Calculated properties

r²SCAN predicts that Ca3SnSe4 (#166) (temperature: 300) has a lattice thermal conductivity along [001] at 300 K obtained by solving the BTE with r2SCAN force constants of 1.38 W/mK. r²SCAN predicts that chalcopyrite CuGaS2 (temperature: 300) has a lattice thermal conductivity along [001] at 300 K obtained by solving the BTE with r2SCAN force constants of 12.00 W/mK. In experiments on it, the thermal conductivity is 9.3 W/(m K) (295 K).